Calculated properties

Within GGA-PBEsol, MgCd₂SeSTe (space group Cm, monoclinic) (+1% biaxial strain parallel to (001)) (remark: without LO-TO splitting) is found to have a top optical phonon of 325 cm⁻¹.
Within GGA-PBEsol, KAlSiO₄ (space group I-4, tetragonal) (+1.2% biaxial strain parallel to (110)) (remark: without LO-TO splitting) is found to have a top optical phonon of 995 cm⁻¹.
Within PET-OMAD-S (machine-learned potential), BaO (space group P6₃/mmc, hexagonal) (wurtzite-type initial configuration) (remark: without LO-TO splitting) is found to have a top optical phonon of 264 cm⁻¹. In the lab, BaO (Fm-3m) shows a highest zone-centre phonon of 146 cm⁻¹ (infrared TO mode).
Pb₅S₄Se (space group I4/mmm, tetragonal) was studied in GGA-PBEsol (remark: without LO-TO splitting), where its top optical phonon equals 218 cm⁻¹.
AuAgBi4 (space group P4/mmm) was studied in vdW-DF-cx (remark: without LO-TO splitting), where its top optical phonon equals 113 cm⁻¹.
Ir₂Hg₅ (space group C2/m, monoclinic) (in the unit cell of Ir₂Ag₅) was studied in r²SCAN (remark: without LO-TO splitting), where its top optical phonon equals 158 cm⁻¹.
K2TlAsF6 (space group R3) was studied in GGA-PBEsol (remark: without LO-TO splitting), where its top optical phonon equals 505 cm⁻¹.
Within GGA-PBEsol, Ga₂AlN₃ (space group P3m1, trigonal) (ε_[0001] = +1.5%, uniaxial) (remark: without LO-TO splitting) is found to have a top optical phonon of 728 cm⁻¹.